Calculated properties

With DFT (LDA), we obtain for Li2CN2 (I4/mmm) (-1.5% biaxial strain in the (001) plane) a mean atomic volume of 11 Å^3/atom. Experimentally, unstrained Li2CN2 (I4/mmm) has a volume of 11.78 Å³/atom (diffraction).